Ga2Al4P3Sb3 (P-4m2), -3.6% biaxial strain in the (001) plane by HSE06 hybrid DFT => me* 0.27 m₀
Au5AgSb (P4/mmm), biaxially strained by -1.5% in the (100) plane by PET-OMat-S (machine-learned potential) => energy relative to the unstrained structure 2.442 meV/atom, mean in-plane stress σ∥ (positive = tensile) -1.274 GPa
C16H8Te3 (P212121) by HSE06+D3(BJ) => calculated E_gap 2.75 eV
CsMnBiCl6 (P312) by HSE06 hybrid DFT => net magnetic moment μ 0.56 μ_B/atom
Co3Pt2 (P-3m1), -1.5% biaxial strain in the (0001) plane by EAM (force field) => volume per atom 12.7 Å³/atom
Ta4MoRuC2N4 (Cm), +1.5% biaxial strain in the (001) plane, other dimensions held by r2SCAN meta-GGA => average DOS within approximately ±0.4 eV of the Fermi level 0.407 states/eV per atom, energy relative to the unstrained structure 9.050 meV/atom, mean in-plane stress σ∥ (positive = tensile) 8.435 GPa
CoAgAl6 (R-3) by DFT (PBEsol) => lowest optical phonon frequency at Γ (imaginary shown as negative) -97.59 cm-1
Mg4IrPtAl2 (P-6m2), 2 GPa by DFT (PBEsol) => reflectance (589 nm) 53.42 %, real refractive index (589 nm) 3.146, extinction coefficient at 589 nm 3.135, real refractive index (193 nm) 1.240, extinction coefficient at 193 nm 1.798
NaCaCoH6 (F-43m), at the lattice parameters of NaSrCoH6 by HSE06 hybrid DFT => average nearest-neighbour interatomic distance 1.774 Å, average Ca-site bond length (12 nearest neighbors) 2.572 Å
NbCo2NiSi5 (P3m1), uniaxial strain ε = +1.5% along [1-100] by PET-MAD-S 1.6 (machine-learned potential) => volume per atom 13.5 Å³/atom
Cr2FeGaN (P4/mmm), biaxially strained by +2.4% in the (001) plane by PBEsol+DMFT => largest long-lived d-shell local moment in the paramagnetic state 1.163 Bohr magnetons, largest instantaneous d-electron local moment 2.265 Bohr magnetons
C5H3BrN2O2 (P1), 4 GPa by DD-r2SCANH+SOC => photon energy at which the absorption coefficient reaches 10 μm⁻¹ 4.192 eV, reflectance (589 nm) 11.00 %, real refractive index (589 nm) 1.993, extinction coefficient at 589 nm 0.000, real refractive index (193 nm) 1.946, extinction coefficient at 193 nm 0.741
W4Ru3Al (Pmmm) by DFT (PBEsol) => volume per atom 14.8 Å³/atom
stannite copper zinc germanium selenide by r2SCAN+D3(BJ) (remark: doubtful: the gap is so narrow that the bands may be crossed or inverted) => calculated minimum direct band gap 0.082 eV [expt.: Cu2ZnGeSe4 (I-4): band gap = 1.38 eV (powder, diffuse reflectance)]
WO3 (P-421m) by DD-RSH-CAM => calculated minimum direct band gap 3.059 eV [expt.: WO3 (P21/c): smallest direct gap = 3.5 eV (direct optical gap, photoelectrochemical)]
MnRuBr6 (C2/m), biaxially strained by -0.8% in the (010) plane by rev-vdW-DF2 => average DOS within approximately ±0.2 eV of the Fermi level 0.756 states/eV per atom, DOS spin polarization near EF -15.76 %, largest local spin magnetic moment μ_spin 3.863 Bohr magnetons, energy relative to the unstrained structure 0.723 meV/atom, mean in-plane stress σ∥ (positive = tensile) -0.520 GPa
Ca2Y3TiO8 (Cm) by r2SCAN meta-GGA => average Ti-site bond length (6 nearest neighbors) 2.112 Å
CdGa4P4Se (R3m), at the lattice parameters of CdGa4As4Se by r2SCAN meta-GGA => average nearest-neighbour interatomic distance 2.463 Å, average P-site bond length (4 nearest neighbors) 2.463 Å
FeRh6Pd (Pmm2) by DFT (PBEsol) (remark: not the ground state) => formation energy 0.04 eV per atom
NiRu7 (P-6m2) by r2SCAN meta-GGA => cell parameter a 5.374 Å, unit-cell edge length c 4.234 Å, calculated density 12.02 g/cm³, average nearest-neighbour interatomic distance 2.610 Å, shortest center-to-vertex distance in the Ru coordination polyhedron 2.594 Å, largest Ru–ligand distance in the first coordination shell 2.777 Å
MnFe3 (R-3m), -1.2% uniaxial strain along [0001] by DFT (PBEsol) => net magnetic moment μ 1.75 μ_B/atom
Ti2TaVGe2 (Immm) by r2SCAN+SOC => average DOS within approximately ±0.2 eV of the Fermi level 0.513 states/eV per atom
cupric oxide (CuO) (Cmce), at the lattice parameters of SnO by r2SCAN+rVV10 => average DOS within approximately ±0.4 eV of the Fermi level 0.684 states/eV per atom, DOS spin polarization near EF -87.16 %, largest local spin magnetic moment μ_spin 0.534 Bohr magnetons [expt.: unstrained CuO (C2/c): ordered moment = 0.65 μB (for Cu)]
Sb3Te2S2 (C2/m) by DFT (PBEsol) (remark: doubtful) => unit-cell parameter b 4.015 Å, unit-cell edge length c 6.400 Å
indium suboxide (In2O) (R-3m) by r2SCAN+D3(BJ) => volume per atom 19.9 Å³/atom
gamma''-NbNi3 (I4/mmm), uniaxial strain ε = +1% along [001] by DFT (PBEsol) => calculated E_gap 0.00 eV
Tl4SnSe8 (R3m), uniaxial strain ∥ [0001]: -2.25%, transverse dimensions constant by r2SCAN meta-GGA => energy relative to the unstrained structure 3.172 meV/atom, uniaxial stress (+ tensile, − compressive) -1.505 GPa
Mg4Sn2S3Te3 (P3m1) by r2SCAN meta-GGA => volume per atom 24.0 Å³/atom
Cd3SbBr3 (Pm-3m), biaxially strained by -1.2% in the (111) plane by r2SCAN meta-GGA => average DOS within approximately ±0.2 eV of the Fermi level 0.119 states/eV per atom, energy relative to the unstrained structure 1.922 meV/atom, mean in-plane stress σ∥ (positive = tensile) -0.794 GPa
Y3Co7Pt2 (R-3m) by DFT (PBEsol) => calculated E_gap 0.00 eV
europium hydride chloride (EuHCl) (P4/nmm), uniaxial strain ε = -0.5% along [110] by DFT (PBEsol) => cell parameter a 3.904 Å, unit-cell edge length c 6.808 Å, calculated density 6.031 g/cm³, average nearest-neighbour interatomic distance 2.570 Å, shortest center-to-vertex distance in the Eu coordination polyhedron 2.387 Å, largest Eu–ligand distance in the first coordination shell 2.387 Å [expt.: unstrained EuHCl (P4/nmm): a = 4.07 Å (powder, Guinier X-ray diffraction)]
MnAu (Pm-3m) by r2SCAN+rVV10 (remark: doubtful: the cell's symmetry or starting geometry may have kept it from a lower structure) => volume per atom 16.2 Å³/atom